When Ag₂Cu₇Pt₃ (space group P4̄m2, No. 115) is calculated with AM05 (remark: doubtful: it includes the strain energy of another functional's geometry), the formation energy from the elements is -0.06 eV atom⁻¹. When ScGe2SbTe5 (space group P3m1) is calculated with DFT-LDA (remark: doubtful: it includes the strain energy of another functional's geometry), the formation energy from the elements is -0.39 eV atom⁻¹. We ran SevenNet-0 (machine-learned potential) on FeMn₂Ni (space group P4/mmm, No. 123) and found that its formation energy from the elements is -0.01 eV atom⁻¹. We ran MACE-MPA-0 (machine-learned potential) on vacancy-ordered double perovskite cesium hafnium iodide and found that its formation energy from the elements is -1.43 eV atom⁻¹. When ordered InP₀.₅Sb₀.₅ (space group P4̄m2, No. 115) is calculated with PBE+D4, the formation energy from the elements is -0.08 eV atom⁻¹. We ran GGA-PBEsol on CsS₆Te₂ (space group R3̄m, No. 166) and found that its formation energy from the elements is 0.00 eV atom⁻¹. When HfNbO4 (space group Pc) is calculated with DFT-LDA (remark: doubtful: it includes the strain energy of another functional's geometry), the formation energy from the elements is -3.40 eV atom⁻¹. When Al₃B₅N₈ (space group Pm, No. 6) is calculated with r²SCAN (remark: doubtful: it includes the strain energy of another functional's geometry), the formation energy from the elements is -0.90 eV atom⁻¹. We ran PET-OMat-S (machine-learned potential) on ordered Sn₀.₂Si₀.₈C (space group I4̄, No. 82) and found that its formation energy from the elements is -0.03 eV atom⁻¹. When diplatinum silicide (Pt₂Si) (space group Pnma, No. 62) is calculated with BLYP (remark: doubtful: it includes the strain energy of another functional's geometry), the formation energy from the elements is -0.40 eV atom⁻¹. Experimentally, Pt2Si (I4/mmm) has a formation enthalpy of -190 kJ/mol (298.15 K, calorimetry). We ran AM05 on BiO₆RuSc₂ (space group R3, No. 146) and found that its formation energy from the elements is -2.20 eV atom⁻¹. We ran GGA-PBEsol on C₄Ga₂Mo₃Ta₃ (space group P3m1, No. 156) and found that its formation energy from the elements is -0.43 eV atom⁻¹. When SnPbSi (space group Cm) is calculated with GGA-PBE, the formation energy from the elements is 0.23 eV atom⁻¹. We ran PET-OMat-S (machine-learned potential) on CNa₂TeZn₂ (space group Pmm2, No. 25) and found that its formation energy from the elements is 0.05 eV atom⁻¹. When O₆Sc₂SrZr (space group Pmc2₁, No. 26) is calculated with GGA-PBEsol, the formation energy from the elements is -3.42 eV atom⁻¹. When BiSe₄V (space group P2/m, No. 10) is calculated with DFT-LDA (remark: doubtful: it includes the strain energy of another functional's geometry), the formation energy from the elements is -0.38 eV atom⁻¹. We ran PET-OMat-S (machine-learned potential) on C₂SiTa (space group P3m1, No. 156) (P3m1-ordered, unlike-pair fraction 25%) and found that its formation energy from the elements is -0.01 eV atom⁻¹. We ran GGA-PBEsol on LiNbO₂S (space group Cc, No. 9) and found that its formation energy from the elements is -2.00 eV atom⁻¹. We ran PET-MAD-S 1.6 (machine-learned potential) on AgCuPdSn (space group F-43m) and found that its formation energy from the elements is -0.08 eV atom⁻¹. We ran PET-OMAD-S (machine-learned potential) on Cu6TaNbS8 (space group P-42m) and found that its formation energy from the elements is -0.63 eV atom⁻¹. When Co2NiSn6 (space group P-3m1) is calculated with MS2 (remark: doubtful: it includes the strain energy of another functional's geometry), the formation energy from the elements is -0.18 eV atom⁻¹. When ordered Ga₀.₂₅Al₀.₇₅N (space group Cm, No. 8) is calculated with PET-MAD-S 1.6 (machine-learned potential), the formation energy from the elements is -1.40 eV atom⁻¹. When CoAl3 (space group Pm-3m) is calculated with GGA-PBEsol, the formation energy from the elements is -0.22 eV atom⁻¹. Experiment gives CoAl3 (phase not stated) a formation enthalpy of -36.4 kcal/mol, or -0.395 eV/atom (298 K). We ran GGA-PBE on Zr2N2ClBr (space group Pmm2) (remark: doubtful: it includes the strain energy of another functional's geometry) and found that its formation energy from the elements is -1.75 eV atom⁻¹.